{"compound": "YAl3Te4 (yttrium aluminum telluride)", "space_group": "I422", "system": "using the YIn3Te4 cell parameters", "method": "PBE", "mean density of states in a window of roughly ±0.2 eV centred on E_F [states/eV per atom]": 0.665}
{"compound": "CdSn4S5", "space_group": "I4/mmm", "system": "+0.75% biaxial strain in the (001) plane", "method": "vdW-DF-C09", "atomic volume [A^3/atom]": 24.0}
{"compound": "ε-FeSi", "system": "under uniaxial strain of -1.5% in the [111] direction", "method": "PBEsol", "wavenumber of the lowest-lying optical phonon at the Brillouin zone centre (negative if imaginary) [cm^-1]": 214.0}
{"compound": "cubic CaZrO3", "space_group": "Pm-3m", "system": "at 1.5 GPa", "method": "HSEsol", "calculated minimum vertical band gap [eV]": 5.283}
{"compound": "Li4H3O3Cl", "space_group": "P21/m", "method": "HSE06@PBE", "calculated energy gap [eV]": 6.41}
{"compound": "AuTlSe2", "space_group": "I-4m2", "method": "r2SCAN+D4", "mean density of states in a window of roughly ±0.2 eV centred on E_F [states/eV per atom]": 0.715, "Fermi velocity averaged over the Fermi surface [10⁵ m/s]": 4.065}
{"compound": "CTiO4", "space_group": "Cmmm", "method": "SCAN", "atomic volume [A^3/atom]": 8.1}
{"compound": "GeBi2Te4", "system": "ultrathin sheet, strained +1% along both in-plane axes", "method": "PBE", "calculated energy gap [eV]": 0.90}
{"compound": "tetragonal PbO", "method": "vdW-DF-cx", "hole effective mass (harmonic mean over directions) [mₑ]": 2.968}
{"compound": "Mn3Sn", "space_group": "P63/mmc", "method": "r2SCAN", "mean density of states in a window of roughly ±0.2 eV centred on E_F [states/eV per atom]": 0.750, "spin polarisation near the Fermi level [%]": -37.86, "maximum site-projected spin moment [μB]": 3.104, "measured": "ordered moment = 3 μB (hexagonal, AB-stacked breathing kagome, for Mn, neutron diffraction)"}
{"compound": "SrMnCO2", "space_group": "Pmmm", "system": "-1% uniaxial strain along [100]", "method": "PBE", "calculated energy gap [eV]": 0.00}
{"compound": "cubic SrTiO3", "space_group": "Pm-3m", "system": "-4.5% biaxial strain in the (001) plane", "method": "LAK", "calculated energy gap [eV]": 2.37, "measured": "unstrained SrTiO3 (cubic perovskite, Pm-3m): band gap = 3.25 eV"}
{"compound": "Cs2Mg2SbBi", "space_group": "P4mm", "method": "PBE", "C13 [GPa]": 8.34, "C33 [GPa]": 16.85, "C44 [GPa]": 7.54}
{"compound": "MgV2O6 (magnesium vanadium oxide)", "space_group": "C2/m", "system": "at a pressure of 2.5 GPa", "method": "PBE", "remark": "doubtful", "hole effective mass (harmonic mean over directions) [mₑ]": 3.642}
{"compound": "ScTaP2", "space_group": "P-3m1", "system": "+2% biaxial strain in the (0001) plane", "method": "PBEsol", "a-axis length [Å]": 3.677, "c-axis length [Å]": 11.86, "ρ_calc [g/cm³]": 6.886, "average nearest-neighbor distance ⟨d_NN⟩ [Å]": 2.548, "distance from scandium to the closest atom in its first coordination shell [Å]": 2.580, "first-shell Sc bond distance (max.) [Å]": 2.698}
{"compound": "matlockite PbFCl", "system": "-2.25% biaxial strain parallel to (001), zero out-of-plane strain", "method": "PBEsol", "strain energy [meV/atom]": 9.908, "average of the two in-plane principal stresses (tension taken as positive) [GPa]": -3.436}
{"compound": "WSe2 (tungsten selenide)", "system": "ultrathin sheet, using the WS2 cell parameters", "method": "PBE", "electron affinity (EA) [eV]": 3.50}
{"compound": "InNbN2Br2", "system": "sheet", "method": "PBEsol", "remark": "doubtful", "ionization energy [eV]": 6.00}
{"compound": "ordered AlP0.5Sb0.5", "space_group": "R3m", "system": "-3% uniaxial deformation along [0001], cell otherwise fixed", "method": "WC", "average electron effective mass [mₑ]": 0.16}
{"compound": "ordered Ge0.5Sn0.5O2", "space_group": "Cmmm", "method": "rigid-ion Morse (force field)", "remark": "without LO-TO splitting", "ω_max(Γ) [cm^-1]": 917}
{"compound": "PbSe", "space_group": "P63/mmc", "method": "LDA", "mean density of states in a window of roughly ±0.2 eV centred on E_F [states/eV per atom]": 0.073, "relative energy vs. the Cmcm polymorph [meV/atom]": 16.42}
{"compound": "eta carbide (Fe2C)", "system": "(100) biaxial strain, ε = +3%", "method": "BLYP", "magnetic moment [μB per atom]": 1.07, "measured": "unstrained Fe2C (χ, C2/c): saturation moment per atom = 1.17 μB"}
{"compound": "intermetallic Mn2Pt3Ni3", "space_group": "P4mm", "system": "under uniaxial strain of +3% in the [100] direction", "method": "vdW-DF-C09", "magnetic moment [μB per atom]": 1.13}
{"compound": "La3NaAu2O6", "space_group": "C2/m", "method": "revPBE", "atomic volume [A^3/atom]": 20.5}
{"compound": "Ta5V3N8 (tantalum vanadium nitride)", "space_group": "Fmm2", "method": "r2SCAN", "E_form [eV/atom]": -1.32}
{"compound": "Ge2Bi2STe4", "space_group": "Cm", "method": "r2SCAN", "average electron effective mass [mₑ]": 0.16}
{"compound": "GeS", "system": "ultrathin sheet, strained -1.5% along both in-plane axes", "method": "PBE", "average nearest-neighbor distance ⟨d_NN⟩ [Å]": 2.427, "z_max − z_min of the atomic positions [Å]": 2.570, "distance from germanium to the closest atom in its first coordination shell [Å]": 2.427, "first-shell Ge bond distance (max.) [Å]": 2.455}
{"compound": "Mo2SSe2Te", "space_group": "P3m1", "system": "+1.6% biaxial strain parallel to (0001), zero out-of-plane strain", "method": "MACE-MPA-0+D3(BJ) (machine-learned potential)", "strain energy [meV/atom]": 6.074, "average of the two in-plane principal stresses (tension taken as positive) [GPa]": 2.822}
{"compound": "YS2VO8", "space_group": "Aem2", "method": "PBE+U", "maximum site-projected spin moment [μB]": 0.000}
{"compound": "LaAl2BO6", "space_group": "R32", "method": "PBEsol", "a-axis length [Å]": 4.977, "c-axis length [Å]": 13.92, "ρ_calc [g/cm³]": 5.000, "average nearest-neighbor distance ⟨d_NN⟩ [Å]": 1.706}
{"compound": "ordered Sn0.625Ge0.375", "space_group": "Cm", "system": "Cm ordering, 38% unlike pairs", "method": "r2SCAN", "mean density of states in a window of roughly ±0.2 eV centred on E_F [states/eV per atom]": 0.092, "total energy with respect to the Cm configuration with 75% unlike-atom pairs [meV/atom]": 37.28}
{"compound": "CdZn2S3 (cadmium zinc sulfide)", "space_group": "P63mc", "method": "PBEsol", "C33 [GPa]": 136.0, "C44 [GPa]": 21.85}